At the PET-OMAD-S+D3(BJ) (machine-learned potential) level, villiaumite (NaF) (at 1.5 gigapascals) shows an atomic volume of 12 A^3/atom. Measurements on NaF (Fm-3m) at ambient pressure find a volume of 12.44 Å³/atom (303 K, diffraction).
At the MS2 level, Sn2Ge (space group Fm-3m) shows an atomic volume of 27 A^3/atom.
According to PBE, L12 ScPt3 (space group Pm-3m) has an atomic volume of 16 A^3/atom. As measured, ScPt3 (Pm-3m) has a volume of 15.45 Å³/atom (diffraction).
At the PBEsol level, Cs2GeCl6 (space group Fm-3m) shows an atomic volume of 30 A^3/atom. As measured, it has a volume of 29.56 Å³/atom (diffraction).
According to PET-OMAD-S (machine-learned potential), ZrAg2Zn (space group Fm-3m) has an atomic volume of 17 A^3/atom.
At the PET-OMAD-S (machine-learned potential) level, RuAl2 (space group I4/mmm) shows an atomic volume of 14 A^3/atom.
According to PBEsol, PbTe (space group P-6m2) has an atomic volume of 34 A^3/atom. In the lab, PbTe (Fm-3m) shows a volume of 33.36 Å³/atom (120 K, diffraction).
According to PBEsol, Sr2NH (space group R-3m) (+1.2% uniaxial strain along [11-20]) has an atomic volume of 19 A^3/atom.